Task: estimate the r2SCAN meta-GGA result for MnN (manganese mononitride) (space group I4/mmm, No. 139) (under biaxial strain of +1% in the (100) plane).
Answer: electronic DOS in a window of about ±0.4 eV centered on the Fermi energy 0.302 states/eV per atom, maximum atom-resolved spin moment 3.490 μB, strain energy E$_{s}$ 2.685 meV per atom and average of the two in-plane principal stresses (tension taken as positive) 4.554 GPa
Experiment gives unstrained MnN (theta-MnN, tetragonally distorted NaCl type, I4/mmm) an ordered moment of 3.3 μB (for Mn, 300 K, neutron powder diffraction).

Task: estimate the HSE06 hybrid DFT result for Mg2In4AlZnSn4 (space group I222) (-1.5% biaxial strain in the (010) plane).
Answer: electronic DOS in a window of about ±0.4 eV centered on the Fermi energy 0.312 states/eV per atom and average of the two in-plane principal stresses (tension taken as positive) -1.549 GPa

Q: What does DFT-LDA give for Al$_{2}$Pu (space group Cmmm, No. 65) (remark: doubtful: the average over energy may be far from the value at the Fermi level itself, and can even change the other way)?
A: The electronic DOS in a window of about ±0.4 eV centered on the Fermi energy is 1.845 states/eV per atom.

Task: estimate the WC result for B2 cobalt monosilicide ((001)-layered antiferromagnetic order).
Answer: electronic DOS in a window of about ±0.4 eV centered on the Fermi energy 0.668 states/eV per atom and maximum atom-resolved spin moment 0.000 μB

Task: estimate the optB88-vdW result for Nb$_{3}$TaS$_{8}$ (space group Imm2, No. 44) (under 3 GPa pressure).
Answer: electronic DOS in a window of about ±0.4 eV centered on the Fermi energy 0.686 states/eV per atom

Q: What does r2SCAN meta-GGA give for PtRh$_{5}$ (space group P4/mmm, No. 123) (in the unit cell of Rh$_{5}$Co)?
A: The electronic DOS in a window of about ±0.4 eV centered on the Fermi energy is 1.261 states/eV per atom.

Q: What does OFR2 give for GaAlZr$_{12}$O$_{2}$ (space group R$\bar{3}$, No. 148)?
A: The electronic DOS in a window of about ±0.4 eV centered on the Fermi energy is 0.887 states/eV per atom.

Q: What does DFT (PBEsol) give for Cr$_{7}$Nb$_{6}$ (space group R$\bar{3}$m, No. 166)?
A: The electronic DOS in a window of about ±0.4 eV centered on the Fermi energy is 1.040 states/eV per atom.

Task: estimate the r2SCAN meta-GGA result for VCr$_{3}$MgTe$_{8}$ (space group R3m, No. 160).
Answer: electronic DOS in a window of about ±0.4 eV centered on the Fermi energy 0.353 states/eV per atom, spin polarisation near the Fermi level 49.65 % and maximum atom-resolved spin moment 3.250 μB

Task: estimate the vdW-DF2 result for V$_{2}$ZnO$_{4}$ (space group R3m, No. 160) (FM).
Answer: electronic DOS in a window of about ±0.4 eV centered on the Fermi energy 0.476 states/eV per atom, spin polarisation near the Fermi level 97.51 % and maximum atom-resolved spin moment 1.857 μB
Experiment gives V2ZnO4 (Fd-3m) an ordered moment of 0.65 μB (for V, in the slightly tetragonal phase below 51 K, at 1.8 K, by neutron diffraction, on a powder).

Task: estimate the rev-vdW-DF2 result for Mo$_{2}$WNbSe$_{8}$ (space group Imm2, No. 44).
Answer: electronic DOS in a window of about ±0.4 eV centered on the Fermi energy 0.309 states/eV per atom

Task: estimate the r²SCAN+D3(BJ) result for TaW3S8 (space group Imm2) (at 3 GPa).
Answer: electronic DOS in a window of about ±0.4 eV centered on the Fermi energy 0.223 states/eV per atom